DFT-PBE gives monoclinic Mn3ZnF8 (P2/m, No. 10) a volume of 13 Å³/atom. DFT-PBEsol gives monoclinic ordered Ge0.5Sn2Si0.5N4 (Pm, No. 6) a bulk modulus of 126 GPa. PBE+D3(BJ) gives an ultrathin sheet of trigonal La2PI2 (P-3m1, No. 164) (2-layer stack) (remark: doubtful) a cleavage energy of 0.3 J/m2. DFT-PBE predicts that the (1 1 0) face of CsCl-type CoFe (t_film = 6.0 Å) has a magnetic moment of 2.3 μB/atom. DFT-PBE predicts that a neutral nitrogen-on-phosphorus antisite defect in monoclinic Ga2Al2N3P (Cm, No. 8) (32-atom supercell, elemental reference states) has a formation energy of -2.1 eV. PBEsol+D3(BJ) gives an ultrathin sheet of ordered Sn0.5Si0.25Ge0.25Se0.5S1.5 an electron affinity of 5.6 eV. DFT (r2SCAN) gives tetragonal In3PAs2 (I-4m2, No. 119) a hole mass (harmonic mean over directions) of 0.071 m_e. DFT (r2SCAN) predicts that the (10-10) face of hexagonal TiPdGe (P-62m, No. 189) (t_film = 7.6 Å) has a density of states within about 0.2 eV of the Fermi level of 0.631 states/eV per atom. HSEsol gives a lead dopant on an aluminum site (next to 1 Al and 3 Te) in a sheet of ordered AlTe0.5Se0.5 (1 out of 18) (remark: doubtful) an electron affinity of 4.0 eV. PET-MAD-S 1.6 (machine-learned potential) predicts that rhombohedral ordered In0.4Ga0.4Al0.2As (R3m, No. 160) has a bulk modulus of 61 GPa. DFT-PBE predicts that trigonal AlB5P5N (P31m, No. 157) has a hole mass (harmonic mean over directions) of 0.384 m_e and an energy of mixing from Al6P5N and B6P5N in the P31m structure of 123.0 meV/atom. PET-MAD-S 1.6 (machine-learned potential) predicts that chalcopyrite AgGaSe2 (I-42d) has a volume of 25 Å³/atom. Experimentally, it has a volume of 24.42 Å³/atom (diffraction). rSCAN predicts that the (110) surface of CsCl-type CsI (Pm-3m) (9.6 Å film) has an ionization potential of 5.2 eV. Measurements on CsI (Pm-3m) find an ionisation energy of 6.45 eV (photoelectric threshold). GFN1-xTB (tight binding) gives hexagonal ordered Si0.5Sn0.5 (P6_3mc, No. 186) a volume of 28 Å³/atom. DFT-PBEsol gives the (11-20) face of rhombohedral Ba2N (R-3m, No. 166) (t_film = 9.8 Å) a surface energy of 0.3 J/m2. LAK gives Ti4TaSiGe6 (P2) (remark: doubtful: the cell and its end members may not have kept one structure) an energy of mixing from Ti2SiGe3 and Ti2TaGe3 in the P2/c structure of -13.05 meV/atom. rigid-ion Morse (force field) predicts that cubic perovskite CaSnO3 (Pm-3m, No. 221) has a volume of 13 Å³/atom. As measured, it has a volume of 12.28 Å³/atom (diffraction). PET-OMAD-S (machine-learned potential) gives the (100) surface of LaPd2Ge2 (I4/mmm) (4.3 Å film) a surface energy of 1.1 J/m2. DFT-PBEsol gives a neutral arsenic monovacancy (site 2 of 2) in tetragonal ordered AlAs0.8Sb0.2 (I-4m2, No. 119) (30-atom supercell, elemental reference states) a formation energy of 4.0 eV. PBE0@PBE predicts that the (001) surface of KSbS2 (C2/c) (14.6 Å film) has a theoretical band gap of 2.8 eV. In experiments on bulk KSbS2 (C2/c), the band gap is 1.67 eV (polycrystal, 300 K, database entry flagged as not calculated). DFT-PBEsol predicts that the (0 0 1) face of cubic SnO2 (Pa-3, No. 205) (t_film = 5.2 Å) has a surface energy of 1.5 J/m2. DFT (LDA) predicts that a tin dopant on a gallium site (site 1 of 5) in monoclinic Ga5AlP5As (Pm, No. 6) (1 out of 10) has a substitution energy of 1.7 eV. HSE06@PBE predicts that a phosphorus dopant on an arsenic site (next to 2 Al and 2 In) in tetragonal In2AlAs3 (I-4m2, No. 119) (1 out of 15) has a theoretical widest gap near the Fermi level of 0.972 eV and a theoretical gap between filled and empty levels of 0.972 eV. DFT-PBE gives the (010) surface of Nb2WCN2 (Amm2) (4.4 Å film) a mean distance to the nearest neighbour of 2.127 Å, a distance between the film's outermost nuclei of 2.763 Å and a shortest distance between two atoms of 2.106 Å.